DFT results

Sr2Pb5O12(100) surface (space group C2/m) by r2SCAN+rVV10 => ionization potential (IP) 5.74 eV
Sr2ZrO4(010) surface (space group Cmce) by r2SCAN+rVV10 => ionization potential (IP) 4.39 eV
mercury indium sulfide (HgIn2S4) (space group P21/m), (001) surface plane by r2SCAN+rVV10 => ionization potential (IP) 6.56 eV
RbAuTe(11-20) surface (space group P63/mmc) by DFT-PBE => ionization potential (IP) 4.01 eV
yttrium fluorosulfide (YSF) (space group R-3m), (0001) surface plane by DFT-r2SCAN => ionization potential (IP) 6.89 eV
BaCaSbH(001) surface (space group P4/nmm) by r2SCAN+rVV10 => ionization potential (IP) 2.57 eV
MgAl2Se4 (space group R-3m), (0001) surface by r2SCAN+rVV10 => ionization potential (IP) 5.20 eV
GeSe (space group R-3m), (0001) surface by r2SCAN+D4 => ionization potential (IP) 4.60 eV [experimental value: GeSe (orthorhombic (GeS-type, Pnma)): ionisation energy = 5.47 eV (photoemission)]
Sr2CuO2Cl(0001) surface (space group R-3m) by r2SCAN+rVV10 => ionization potential (IP) 5.59 eV
MgAl2Se2S2 (space group R-3m), (0001) surface by r2SCAN+rVV10 => ionization potential (IP) 6.61 eV
Cs2CeB6O12(0001) surface (space group R-3) by r2SCAN+rVV10 => ionization potential (IP) 6.04 eV
hafnium trisulfide (HfS3) (space group P21/m), (001) surface plane by r2SCAN+rVV10 => ionization potential (IP) 6.24 eV